First-principles data

formula	symmetry	system	measured	functional	remark	result
InGa5N6	Cm, monoclinic	+3% strain applied along the [001] axis	-	GLLB-SC	-	conduction-band effective mass 0.15 m₀
ScCu2AlO4	P312, trigonal	-	-	SevenNet-0 (machine-learned potential)	-	V/N 12 A^3/atom
Ag	Fm-3m, cubic	-	-	revPBE	-	DOS within ~0.2 eV of E_F 0.274 states/eV per atom; average electron speed at the Fermi level 13.93 10⁵ m/s
GdNi2Si3	P6/mmm	-	-	PET-OMat-S (machine-learned potential)	-	shear modulus (VRH average) 70.19 GPa; Young's modulus (Voigt–Reuss–Hill average) 178.9 GPa; stiffness matrix element C11 223.8 GPa; stiffness matrix element C12 108.0 GPa; stiffness matrix element C13 55.23 GPa; stiffness matrix element C33 307.7 GPa
Ti2Ru3Al3	P-4m2	+1.6% biaxial strain in the (100) plane	-	GGA-PBEsol	-	DOS within ~0.2 eV of E_F 0.518 states/eV per atom
Zn4GeSiO8	I-4	-	-	HSE	-	theoretical direct band gap 4.170 eV
AuAg2CuIn	R3m, rhombohedral	-	-	r²SCAN	-	V/N 17 A^3/atom
ScAlN2	P-6m2, hexagonal	-	-	r²SCAN	-	hole effective mass m_h* harmonically averaged over directions 0.401 m₀
2H-WSSe	-	-	-	SevenNet-l3i5+D3(BJ) (machine-learned potential)	-	relative energy E_rel (reference: P-6m2 ordering) 3.168 meV per atom
Si5C3Ge2	I-4m2, tetragonal	at 3 GPa	-	MACE-MPA-0 (machine-learned potential)	doubtful: it relaxed to a cell whose proportions differ from the given one's by over 8%	V/N 14 A^3/atom
SnMgSi2O6	C2/c	-	-	r²SCAN	-	mean Mg-site bond distance (CN = 4) 1.951 Å
Mo2ReS5Se	P3m1, trigonal	strained +1.8% in shear between [1-100] and [0001]	-	PBE+D3(BJ)	-	DOS within ~0.2 eV of E_F 0.361 states/eV per atom; spin polarisation near the Fermi level 23.42 %; largest single-site spin moment (m_max) 0.433 μ_B; energy relative to the unstrained structure 0.459 meV per atom; tangential stress 0.480 GPa
AlCu	P-6m2, hexagonal	+2% strain applied along the [1-100] axis	-	EAM (force field)	without LO-TO splitting	maximum zone-center phonon frequency (no LO-TO splitting) 306 1/cm
In4Ga2As3Sb3	C2, monoclinic	-	-	MACE-MPA-0 (machine-learned potential)	-	V/N 31 A^3/atom
Si9Ge3N16	P1, triclinic	biaxially strained by -1.5% in the (100) plane	-	PET-OMat-S (machine-learned potential)	-	V/N 11 A^3/atom
SnSb2Se2Te2	-	atomically thin sheet, uniaxial strain of +3.2% parallel to the shortest primitive vector	-	GGA-PBE	doubtful	electron affinity χ 4.6 eV
NaSnIBr2	P4/mmm	-	-	GGA-PBE	doubtful: the gap is so narrow that the bands may be inverted	hole effective mass m_h* harmonically averaged over directions 0.039 m₀
Pt2SSe3	P2/m	-	-	DFT-LDA	doubtful: it includes the strain energy of another functional's geometry	relative energy E_rel (reference: P21/m ordering) 0.836 meV per atom
α-Al	-	-	bulk modulus = 75 GPa (pure, soft)	GGA-PBEsol	-	bulk modulus B 83 GPa
SrCuOS	Pmmm, orthorhombic	-	-	GGA-PBEsol	-	average electron speed at the Fermi level 4.953 10⁵ m/s
Zr3InN4	Pm-3m, cubic	-	-	GGA-PBEsol	-	DOS within ~0.2 eV of E_F 0.301 states/eV per atom
Ba2Pt5Pd5	Cmmm	-2.25% biaxial strain in the (001) plane, other dimensions held	-	GGA-PBEsol	-	average nearest-neighbor distance ⟨d_NN⟩ 2.728 Å; shortest Pd nearest-neighbour distance 2.664 Å; distance from palladium to the furthest atom in its first coordination sphere 2.681 Å
In4ClI3	P3m1	-	-	PBE+D3(BJ)	-	V/N 37 A^3/atom
TlAlF4	I4/mcm, tetragonal	biaxially strained by -0.75% in the (110) plane	unstrained TlAlF4 (I4/mcm): volume = 14.11 Å³/atom (diffraction)	GGA-PBEsol	-	V/N 14 A^3/atom